Computed values

With PBE, we obtain for beta-quartz GeO2 (P6222) (at 8 GPa) a conduction-band effective mass of 0.42 mₑ.

Calculations on Co3Ni2Si10 (R-3m) (-1% uniaxial strain along [1-100]) with PBEsol yield an electronic density of states near the Fermi level (within about 0.4 eV) of 0.232 states/eV per atom, an energy difference ΔE with respect to the unstrained lattice of 0.787 meV/atom and a uniaxial stress (+ tensile, − compressive) of -2.125 GPa.

Calculations on MoTiS5 (Pm) with PBE yield an electronic density of states near the Fermi level (within about 0.2 eV) of 0.589 states/eV per atom.

Calculations on Zn5V4 (I4/mmm) (ε_biax = -1.6% in the (001) plane) with PBEsol yield a V/N of 13 Å³ per atom. As measured, unstrained Zn5V4 (I4/mmm) has a volume of 14.22 Å³/atom (diffraction).

Calculations on Cr3CuLaO8 (P3m1) with PBE+U yield a V/N of 13 Å³ per atom.

Calculations on ordered ZnSe0.5Te0.5 (R3m) with r2SCAN yield a crystallographic density Dx of 5.465 g cm⁻³, a mean NN distance of 2.504 Å, a cell parameter a of 4.171 Å, a length of lattice vector c of 20.41 Å and an average distance from the Zn site to its 4 nearest neighbors of 2.555 Å.

With r2SCAN, we obtain for cobalt blue (CoAl2O4) a maximum local spin moment of 2.650 Bohr magnetons. When CoAl2O4 (Fd-3m) is measured, the ordered moment is 1.9 μB (spinel, for Co, 3 K, neutron powder diffraction).

With r2SCAN, we obtain for CsAsI4 (Cmmm) a cell parameter a of 11.70 Å, a lattice parameter b of 11.80 Å, a length of lattice vector c of 4.379 Å, a crystallographic density Dx of 3.932 g cm⁻³ and a mean NN distance of 3.017 Å.

Calculations on B2 ruthenium monoaluminide (Pm-3m) (ε_biax = +2% in the (111) plane) with r2SCAN (remark: without LO-TO splitting) yield a highest phonon wavenumber at q = 0 (without LO–TO splitting) of 336 cm^-1.

With PET-OMat-S (machine-learned potential), we obtain for In3ScO6 (R3) (ε_biax = +3% in the (0001) plane) a V/N of 13 Å³ per atom.

With r2SCAN, we obtain for SnCsCl2Br (P4/mmm) (ε_biax = +1% in the (001) plane) an energy difference ΔE with respect to the unstrained lattice of 1.168 meV/atom and an average in-plane stress (σxx + σyy)/2 (tensile > 0) of 0.601 GPa.

With PBEsol, we obtain for cristobalite-type boron arsenate (ε_biax = +3% in the (110) plane) (remark: without LO-TO splitting) a highest phonon wavenumber at q = 0 (without LO–TO splitting) of 940 cm^-1.

Calculations on Nb2O5 (Pmmn) (-2% biaxial strain in the (010) plane) with PBEsol yield a cell parameter a of 3.741 Å, a lattice parameter b of 13.12 Å, a length of lattice vector c of 3.865 Å, a crystallographic density Dx of 4.653 g cm⁻³, a mean NN distance of 1.865 Å and a shortest O–neighbor distance in the first coordination shell of 1.809 Å. In the lab, unstrained Nb2O5 (phase not stated) shows a density of 4.47 g/cm³ (given as specific gravity).

With r2SCAN, we obtain for MoTi3Si3Ge (Pmm2) (ε_biax = +1.6% in the (100) plane) an electronic density of states near the Fermi level (within about 0.2 eV) of 0.525 states/eV per atom, an energy difference ΔE with respect to the unstrained lattice of 4.890 meV/atom and an average in-plane stress (σxx + σyy)/2 (tensile > 0) of 3.197 GPa.

With rev-vdW-DF2, we obtain for MgSnGe2O4 (Cm) a ΔHf of -1.5 eV per atom.

Calculations on ordered SrHf0.5Ti0.5O3 (P4/mmm) (ε_biax = -1.5% in the (100) plane) with r2SCAN yield a directional harmonic mean hole mass ⟨1/mh*⟩⁻¹ of 1.248 mₑ.

With GFN1-xTB (tight binding), we obtain for SnGe7Si4 (P3m1) (+2% biaxial strain in the (0001) plane) a V/N of 25 Å³ per atom.

Calculations on SnCsClI2 (Pmmm) with LAK (remark: doubtful: it includes the strain energy of another functional's geometry) yield a ΔHf of -1.3 eV per atom.

With PET-OMAD-S (machine-learned potential), we obtain for α-trisilicon tetranitride (P31c) (ε_[11-20] = -0.5%, uniaxial) an energy difference ΔE with respect to the unstrained lattice of 0.248 meV/atom and a uniaxial stress (+ tensile, − compressive) of -1.560 GPa.

Calculations on VW2Ge3Si3 (Cm) (-3% biaxial strain in the (001) plane) with PET-MAD-S 1.6 (machine-learned potential) yield a V/N of 13 Å³ per atom.

With PBE, we obtain for Er2Fe3Sn5 (Ibam) a cell parameter a of 10.17 Å, a lattice parameter b of 13.27 Å and a length of lattice vector c of 6.087 Å.

Calculations on CuAsF4 (Cmmm) (at 8 GPa) with PBEsol yield a V/N of 12 Å³ per atom.

Calculations on ordered Cs0.5Rb0.5PbCl3 (P4/mmm) with PBE+D3(BJ) yield a calculated direct band gap of 1.950 eV.

Calculations on Ni3PtSiGe3 (Pm) (using the CoNi3SiGe3 cell parameters) with r2SCAN yield a mean NN distance of 2.314 Å and an average distance from the Pt site to its 10 nearest neighbors of 2.571 Å.

Calculations on VC2 (P6/mmm) (on the lattice of VB2) with vdW-DF-cx (remark: doubtful) yield a Fermi-surface average of vF of 5.388 10⁵ m/s.

Calculations on ordered In0.75Ga0.25P (P-43m) with PBEsol yield a wavenumber of the lowest-lying optical phonon at the Brillouin zone centre (negative if imaginary) of 66.09 cm^-1.

With PBE, we obtain for Ga4AsPSb2 (P-4m2) (+2.25% shear strain between [110] and [001]) a mean NN distance of 2.523 Å, a shortest P–neighbor distance in the first coordination shell of 2.457 Å and a maximum distance from P to its first-shell neighbors of 2.473 Å.

With PBE, we obtain for VMnN2 (R-3m) (ε_[11-20] = -1%, uniaxial) an average Poisson strain of 0.250 %.

Calculations on PtSiCSn (P3m1) (ε_biax = +0.75% in the (0001) plane) with r²SCAN+rVV10 yield a calculated energy band gap of 0.0 eV.

With r2SCAN, we obtain for Al2CuNi (P4mm) a V/N of 13 Å³ per atom.

With PBEsol, we obtain for Sn2Ni2CuAg3 (Pm) (under +2.25% shear between [100] and [010]) an electronic density of states near the Fermi level (within about 0.2 eV) of 0.445 states/eV per atom, an energy difference ΔE with respect to the unstrained lattice of 0.414 meV/atom and a shear stress τ of 0.377 GPa.

Calculations on BC2O (P2221) (using the BC2N cell parameters) with PW91 yield a density of states at the Fermi level of 0.231 states/eV per atom.